First-principles data

With PET-OMAD-S (machine-learned potential), we obtain for Hg2 Mg1 Te6 Zn3 in C2 (+0.8% biaxial strain in the (001) plane) an average volume per atom of 31 Å^3/atom.

With r2SCAN, we obtain for Hf2 Pt1 Si4 Ta1 in Pmm2 an average volume per atom of 16 Å^3/atom.

Calculations on Co1 Pb1 S2 in P4/nmm (spins alternating (110) planes) with PBEsol yield an average volume per atom of 18 Å^3/atom.

As measured, HgO (Imm2) has a volume of 16.13 Å³/atom (diffraction). With MS1, we obtain for rock salt HgO in Fm-3m an average volume per atom of 15 Å^3/atom.

Calculations on InAlN2 in P-3m1 with LDA yield an average volume per atom of 12 Å^3/atom.

With PBEsol, we obtain for MgAgHg2Te4 in Ama2 an average volume per atom of 33 Å^3/atom.

With MACE-MPA-0 (machine-learned potential), we obtain for ordered In0.8Al0.2Sb0.8As0.2 in R3m an average volume per atom of 34 Å^3/atom.

Calculations on CrWB8 in Pmn21 (at 12 GPa) with PBEsol yield an average volume per atom of 8 Å^3/atom.